Se₁₁S (P2, monoclinic) by DFT-HSE06 => computed least direct gap 1.83 eV
ScOBr (Pmmn, orthorhombic) by r2SCAN+rVV10 => volume 20.1 Å³ per atom [experiment: volume 20.36 Å³/atom (293 K, diffraction)]
BaTa₃Nb₅O₁₄ (Pmc2₁, orthorhombic) by DFT-r2SCAN => volume 12.5 Å³ per atom
MgCoB₄ (Cmmm, orthorhombic) by DFT-r2SCAN => formation energy -0.23 eV per atom
La₂LuYTi₄O₁₀S₄ (Amm2, orthorhombic) by DFT-r2SCAN (remark: without LO-TO splitting) => highest zone-center phonon frequency 887 cm⁻¹
BCT-ZnO by DFT-r2SCAN => share of the positive part of the expansion at 300 K that modes with a negative Grüneisen parameter cancel, by r2SCAN 40 %, mean linear thermal expansion at 300 K in the full quasi-harmonic approximation by r2SCAN 3.4 10⁻⁶/K [experiment: ZnO (P63mc): linear thermal expansion coefficient 3 10⁻⁶/K (ceramic, 298 K, 0.5% porosity)]
ordered Ge₀.₂₅Si₀.₇₅C (I4̄2m, tetragonal) by DFT-r2SCAN => shear modulus 192 GPa, Young's modulus 445 GPa
1T-PdS₂ by DFT-r2SCAN => formation energy -0.23 eV per atom [experiment: PdS2 (Pbca): formation enthalpy -81.2 kJ/mol (298 K)]
RhSiSe (Pbca) by Meep, on r2SCAN+rVV10 with the gap of HSE06 => wire grid's extinction ratio at 365 nm 35.5 dB, wire grid's transmittance at 365 nm 57 %
TbScSe₂ (R3̄m, rhombohedral) by DFT-r2SCAN => shear modulus 40 GPa, Young's modulus 104 GPa
Cu₃SiO₄ (I4̄2m, tetragonal) by r2SCAN+U => density 5.30 g/cm³, energy above competing phases 104 meV/atom
AlTi2O4 (Fd-3m) by DFT-r2SCAN => density 4.31 g/cm³, energy above competing phases 68 meV/atom, cohesive energy 6.52 eV/atom, states at Fermi level 0.25 per eV per atom
La₇Mo₇O₃₀ (R3̄, rhombohedral) by r2SCAN+U (remark: the magnetic order is undecided) => largest atomic moment 1.67 μB, magnetisation 0.06 T, lead of parallel spins over the best other order 0.0 meV per magnetic atom
Zn₂PdO₃ (P4₂/mmc, tetragonal) by DFT-r2SCAN => shear modulus 35 GPa, Young's modulus 97 GPa
TaSi₂ (Cccm, orthorhombic) by DFT-r2SCAN => volume 14.4 Å³ per atom [experiment: TaSi2 (P6422): volume 14.47 Å³/atom (diffraction)]
HfOBr2 (Immm) by DFT-r2SCAN => shear modulus 22 GPa, Young's modulus 54 GPa
Mn₂Al₉C₅N (P3m1, trigonal) by DFT-r2SCAN => volume 12.8 Å³ per atom
PaFeSb (F4̄3m, cubic), (210) surface by DFT-r2SCAN => surface energy 1.03 J/m²
PtAu₃H₂ (Cmcm, orthorhombic), (010) surface by r2SCAN+D4 => surface energy 0.21 J/m²
Sc2TiN3 (I4/mmm) by DFT-r2SCAN => bulk modulus 235 GPa
SrHoNiH5 (Pbcm) by DFT-r2SCAN => shear modulus 39 GPa, Young's modulus 98 GPa
Na₂ZnSn₄Ge (Cc, monoclinic), (112̄) surface by DFT-r2SCAN (remark: may be polar) => surface energy 0.57 J/m²
LiBaMgGaS₄ (I4̄, tetragonal) by DFT-r2SCAN => computed least direct gap 3.65 eV
Sc3AsSe2 (C2/c), (10-1) surface by DFT-r2SCAN => work function 3.13 eV
BiSbO₃ (P4₁, tetragonal) by DFT-r2SCAN => formation energy -1.34 eV per atom
ordered In₀.₅Al₀.₅Te (P6₃mc, hexagonal), carriers: holes by a thermal average over PBEsol's bands (fitted to HSE06's, with spin-orbit coupling) => holes' conductivity mass on HSE06's bands 0.345 mₑ
AlGe₈As (R3m, rhombohedral), (011̄8) surface by r2SCAN+rVV10 (remark: may be polar) => surface energy 1.27 J/m²
Cu₃Al₄Si₄ (Ibam, orthorhombic) by DFT-r2SCAN => spin polarisation of the current, negative for the minority spin 0.00 %, lowest plasma frequency of any direction 2.88 eV, highest plasma frequency of any direction 5.88 eV, resistivity times mean free path 18.2 10⁻¹⁶ Ω m², resistivity times mean free path, along the best axis 11.5 10⁻¹⁶ Ω m², resistivity times mean free path, along the worst axis 36.1 10⁻¹⁶ Ω m²
cubic perovskite CsAuBr₃ by r2SCAN, for the best-conducting or the mean polarisation => energy of the lowest plasmon for the best-conducting or the mean polarisation 1.73 eV
Gd₂MoO₆ (C2/c, monoclinic) by DFT-r2SCAN => lowest optical vibration at Γ 74 cm⁻¹
AgBiTi₂O₆ (Pmc2₁, orthorhombic), (001) surface by r2SCAN+rVV10 => surface energy 1.27 J/m²
NH₄K₆Na₄Be₆In₄AlF₃₀ (R3m, rhombohedral) by r2SCAN+rVV10 => computed band gap 4.32 eV